DFT results

BLYP gives RbOs2O6 (Fd-3m) an energy of formation of -1.35 eV/atom.

r²SCAN+rVV10 predicts that defect chalcopyrite mercury gallium selenide has an energy of formation of -0.60 eV/atom.

r²SCAN+D4 gives MnNi (P4/mmm) an energy of formation of -0.29 eV/atom.

r²SCAN+D3 predicts that TlTaS3 (Pnma) has an energy of formation of -0.96 eV/atom.

When LiBr (Fm-3m) is measured, the formation enthalpy is -83.9 kcal/mol (NaCl type, 298 K). PET-OMat (a learned potential that was trained on PBE), at its own relaxed structure and not DFT's gives rock-salt lithium bromide an energy of formation of -1.55 eV/atom.

In experiments on RuGa2 (Fddd), the formation enthalpy is -123 kJ/mol (give or take 0.017, by direct synthesis calorimetry). DFT (r2SCAN) gives RuGa2 (Fddd) an energy of formation of -0.44 eV/atom.

In experiments on CaFeSi2O6 (C2/c), the formation enthalpy is -678.9 kcal/mol (hedenbergite). DFT (r2SCAN) predicts that CaFeSi2O6 (C2/c) has an energy of formation of -2.80 eV/atom.

optB88-vdW predicts that LaNi12B6 (Cmc2_1) has an energy of formation of -0.38 eV/atom.

optB86b-vdW gives LiGaS2 (Pna21) an energy of formation of -1.08 eV/atom.

When MoOCl2 (C2/m) is measured, the formation enthalpy is -126 kcal/mol (298 K). BLYP predicts that MoOCl2 (molybdenum oxydichloride) (C2/m) (remark: it relaxed far from the starting structure) has an energy of formation of -1.43 eV/atom.

When CrF2 (P21/c) is measured, the formation enthalpy is -762 kJ/mol (298 K). SCAN gives CrF2 (chromium(II) fluoride) (P2_1/c) an energy of formation of -2.71 eV/atom.

In experiments on Bi2Te3 (R-3m), the formation enthalpy is -77.4 kJ/mol (298 K). revTPSS predicts that rhombohedral Bi2Te3 (R-3m) has an energy of formation of -0.25 eV/atom.